Computed values

Q: What does vdW-DF3-opt2 give for pyrope (Al2Mg3Si3O12) (remark: without LO-TO splitting)?
A: The highest zone-center phonon is 1034 cm⁻¹.

Experimentally, Ni3P (I-4) has a formation enthalpy of -210 kJ/mol, or -0.54 eV/atom (298 K, thermochemical tables).
Task: estimate the DFT-HSE06 result for Ni3P (I-4).
Answer: formation energy -0.49 eV per atom

Task: estimate the r2SCANh result for V2NaO4 (#15).
Answer: spin moment of V 1.15 μB

As measured, MnBaF4 (Cmc21) has a = 4.219, b = 15.098, c = 6.001 Å (245 K, diffraction, on the paper's own axes).
Q: What does r2SCANh give for MnBaF4 (#36)?
A: The lattice constant a is 4.234 Å, the lattice constant b is 15.043 Å and the lattice constant c is 5.947 Å.

In the lab, BiSI (Pnma) shows a formation enthalpy of -121.7 kJ/mol, or -0.4204 eV/atom (powder, 298 K, EMF of concentration cells).
Q: What does vdW-DF3-opt2 give for demicheleite-(I) (BiSI)?
A: The formation energy is -0.45 eV per atom.

Q: What does r2SCAN+D3 give for CaI2 (#164)?
A: The calculated least direct gap is 4.71 eV.

Task: estimate the optB86b-vdW result for LaCsP4O12 (#4).
Answer: lattice constant a 7.242 Å, lattice constant b 9.318 Å, lattice constant c 8.838 Å and cell angle β 99.39 degrees

In experiments on AlPt (P213), a = 4.866 Å (FeSi type).
Task: estimate the HSE06+D3 result for B20 AlPt.
Answer: lattice constant a 4.805 Å

Q: What does G₀W₀@r2SCAN give for γ-Ge3N4 (#227) (on the r2SCAN structure)?
A: The calculated band gap is 3.61 eV.

Measurements on SbAs (R3m) find a band gap of 0 eV (metallic, no gap).
Q: What does r2SCAN+rVV10 give for SbAs (#160)?
A: The calculated band gap is 0.00 eV.

Experiment gives AlNi (Pm-3m) a bulk modulus of 166 GPa.
Task: estimate the vdW-DF-cx result for beta-AlNi.
Answer: bulk modulus 170 GPa

In the lab, Bi2MnTe4 (R-3m) shows a band gap of 0.17 eV (single crystal, 30 K, infrared interband onset).
Task: estimate the rev-vdW-DF2 result for Bi2MnTe4 (R-3m).
Answer: calculated band gap 0.42 eV

In experiments on CrCuO2 (R-3m), the ordered moment is 2.8 μB (for Cr, give or take 0.2, the largest moment of an elliptical helix, at 5 K, by neutron diffraction, on a single crystal).
Q: What does PBE+D3 give for mcconnellite (CrCuO2)?
A: The spin moment of Cr is 2.29 μB.

In the lab, LaS (Fm-3m) shows a bulk modulus of 83 GPa (fcc).
Task: estimate the RPA result for NaCl-type LaS (on the r2SCAN+rVV10 structure).
Answer: bulk modulus 94 GPa

In the lab, NiMnSb (F-43m) shows an ordered moment of 3.85 μB (for Mn, XMCD sum rules) and an ordered moment of 0.19 μB (for Ni, at 15 K, by polarised neutron scattering).
Task: estimate the B3LYP result for C1b NiMnSb.
Answer: spin moment of Mn 4.10 μB and spin moment of Ni 0.07 μB

Q: What does optB88-vdW give for orthorhombic BeSiN2?
A: The formation energy is -1.39 eV per atom.

Task: estimate the r2SCAN+rVV10 result for CrSmO3 (#62) (remark: in its own antiferromagnetic order; 4f moments left out).
Answer: magnetic moment 0.00 μB per atom

Task: estimate the HSEsol result for Li2SO4·H2O (#4).
Answer: electronic permittivity 2.16

Experiment gives Rb3Ta2AsS11 (Cc) an optical gap of 2.21 eV (powder, electronic absorption spectroscopy).
Task: estimate the LC-ωPBE result for Rb3Ta2AsS11 (Cc) (on the r2SCAN+rVV10 structure).
Answer: calculated band gap 7.70 eV

Task: estimate the PBEsol, harmonic, on the crystal relaxed again in that result for WAg2O4 (#34).
Answer: highest phonon at Γ with LO-TO splitting 870 cm⁻¹

Q: What does B3LYP give for L12 Pd3Lu?
A: The formation energy is -1.08 eV per atom.

Q: What does revPBE+D3 give for In2Li2SiS6 (#9)?
A: The formation energy is -0.94 eV per atom.

In experiments on ZnF2 (P42/mnm), the bulk modulus is 105.2 GPa (adiabatic).
Task: estimate the BLYP result for rutile ZnF2 (P42/mnm).
Answer: bulk modulus 90 GPa

In experiments on K2SO4 (Pnma), the shear modulus is 17.4 GPa, the Young's modulus is 44.1 GPa and the Poisson's ratio is 0.27.
Q: What does rVV10 give for β-K2SO4?
A: The isotropic shear modulus is 19.2 GPa, the isotropic Young's modulus is 49.1 GPa, the isotropic Poisson's ratio is 0.279, the elastic constant C11 is 69.1 GPa, the elastic constant C12 is 25.1 GPa and the elastic constant C13 is 23.1 GPa.